Crystal; Space group; System; Theory; Remark; Result; experimental value
SnSi3 (tin silicide); P3m1; ε_biax = -1.6% in the (0001) plane; PBE; -; "energy relative to the unstrained structure 6.296 meV/atom; mean in-plane stress (negative in compression) -2.665 GPa"; -
RuCo2NiSi8 (ruthenium cobalt nickel silicide); R3m; -; PBE; -; "cell parameter a 3.808 angstrom; lattice parameter c 38.67 angstrom; D_calc 5.153 g/cm^3; average nearest-neighbor distance ⟨dNN⟩ 2.317 angstrom"; -
SnGe11 (tin germanide); P3m1; -; GFN1-xTB (tight binding); -; lowest Γ-point phonon frequency excluding acoustic modes (imaginary reported as negative) 27.32 cm^-1; -
HfZrS3Se; P3m1; -; MACE-MPA-0+D3(BJ) (machine-learned potential); -; E_form -1.60 eV per atom; -
Cs2RbI3; I4/mmm; -1.5% uniaxial strain along [001]; PBE; -; "energy relative to the unstrained structure 0.899 meV/atom; uniaxial stress σ (positive in tension) -0.325 GPa"; -
Hf2Au; I4/mmm; +1.5% biaxial strain in the (001) plane; PBE; -; mean atomic volume 20.8 A^3/atom; unstrained Hf2Au (I4/mmm): volume = 20.19 Å³/atom (diffraction)
intermetallic W2IrNi; Pmmm; -; SevenNet-l3i5 (machine-learned potential); doubtful: it relaxed to a cell whose proportions differ from the given one's by over 8%; E_form -0.17 eV per atom; -
Al3NP2; C222; -; MACE-MPA-0 (machine-learned potential); -; θD from elastic constants 531.5 K; -
Cd4MgSe5; I-4m2; -; PET-MAD-S 1.6 (machine-learned potential); -; E_form -0.90 eV per atom; -
shandite-type Ni3In2S2; -; +3% strain applied along the [0001] axis; PBE; -; "cell parameter a 5.396 angstrom; lattice parameter c 14.05 angstrom; D_calc 6.606 g/cm^3; average nearest-neighbor distance ⟨dNN⟩ 2.341 angstrom; minimum first-shell distance around S 2.175 angstrom; longest S bond length in the first coordination shell 2.175 angstrom"; unstrained Ni3In2S2 (R-3m): a = 5.371, c = 13.563 Å (293 K, X-ray diffraction)
Mo2SSe3; P-6m2; -; PBE+D3(BJ); -; mean atomic volume 19.1 A^3/atom; -
Al2NAs; Pm; -; PET-OMat-S (machine-learned potential); -; E_form -0.60 eV per atom; -
1T-HfS2; -; +2.25% shear deformation between [1-100] and [0001]; PW91+SOC; -; theoretical smallest valence-to-conduction band gap at the same k-point 1.697 eV; -
Mo6SbTe8; R-3; -; PBE; -; electronic DOS in a window of about ±0.4 eV centered on the Fermi energy 0.439 states/eV per atom; -
WN (tungsten nitride); P63mc; -; RPBE; -; mean atomic volume 12.0 A^3/atom; WN (P-6m2): volume = 10.23 Å³/atom (diffraction)
Zn2HfSnO6 (zinc hafnium tin oxide); R3; -0.5% strain applied along the [11-20] axis; LDA; -; theoretical smallest valence-to-conduction band gap at the same k-point 2.657 eV; -
Cd2SSe; P3m1; +2.25% biaxial strain in the (0001) plane; PBE+D3(BJ); -; "energy relative to the unstrained structure 6.331 meV/atom; mean in-plane stress (negative in compression) 1.796 GPa"; -
geikielite (MgTiO3); -; -; mBJ; doubtful; hole effective mass (harmonic mean over directions) 2.916 m_0; -
K2PdF4 (potassium palladium fluoride); I4/mmm; -; PBE; -; E_form -2.08 eV per atom; -
intermetallic Nb3Mo3PtAl; Pmm2; -; PBEsol; -; mean atomic volume 15.9 A^3/atom; -
Sc3AlN4 (scandium aluminum nitride); Cmmm; -; r2SCAN+SOC; -; mean atomic volume 10.7 A^3/atom; -
Al4ZrC4 (aluminum zirconium carbide); P-3m1; -3% strain applied along the [1-100] axis; PBEsol; -; electronic DOS in a window of about ±0.4 eV centered on the Fermi energy 0.120 states/eV per atom; -
2H-CuGaO2; P63/mmc; (0001)-plane biaxial strain: -1.5%, cell clamped out of plane; PBE; -; lowest Γ-point phonon frequency excluding acoustic modes (imaginary reported as negative) 50.83 cm^-1; -
Cd5Zn3SSe7; R3m; ε_biax = -1.2% in the (0001) plane; PBEsol; -; "energy relative to the unstrained structure 2.491 meV/atom; mean in-plane stress (negative in compression) -1.158 GPa"; -
CuPt-type PtAg; -; -; PBE; -; "D_calc 15.34 g/cm^3; average nearest-neighbor distance ⟨dNN⟩ 2.809 angstrom; cell parameter a 2.809 angstrom; lattice parameter c 14.40 angstrom; average distance from the Pt site to its 12 nearest neighbors 2.853 angstrom"; -
SnMgO2 (tin magnesium oxide); -; nanosheet; PBEsol; without LO-TO splitting; ω_max(Γ) 622 cm^-1; -
intermetallic Fe6GaSn; P4/mmm; pressure: 15 GPa; r²SCAN; -; "electronic DOS in a window of about ±0.2 eV centered on the Fermi energy 0.397 states/eV per atom; spin polarization ratio near the Fermi energy -16.84 %; maximum atom-resolved spin moment 2.468 μ_B"; -
Pb3S2Se; I4/mmm; ε_biax = +1% in the (001) plane; PBEsol; without LO-TO splitting; ω_max(Γ) 190 cm^-1; -
intermetallic MnFePtNi9; P4mm; ε_biax = -2% in the (110) plane; PBE; -; "cell parameter a 3.585 angstrom; lattice parameter c 10.56 angstrom; D_calc 10.21 g/cm^3; average nearest-neighbor distance ⟨dNN⟩ 2.477 angstrom; minimum first-shell distance around Fe 2.463 angstrom; longest Fe bond length in the first coordination shell 2.580 angstrom"; -
rutile-type IrO2; -; -; PBEsol; -; "electronic DOS in a window of about ±0.2 eV centered on the Fermi energy 0.477 states/eV per atom; direction-averaged Drude plasma frequency 3.917 eV; Drude ħω_p (ab-plane component) 4.220 eV; bare c-axis plasma frequency ωp,c 3.225 eV; directionally averaged resistivity–mean free path product 11.87 10⁻¹⁶ Ω m²; resistivity–mean free path product in the basal plane 10.65 10⁻¹⁶ Ω m²"; -
MgSe (magnesium selenide); P63mc; in the MgS lattice; PBE; without LO-TO splitting; ω_max(Γ) 378 cm^-1; -
SnPtS2Te2; P2/m; ε_biax = +1.5% in the (001) plane; PBEsol; -; lattice strain Δd/d0 of the (001) planes -1.004 %; -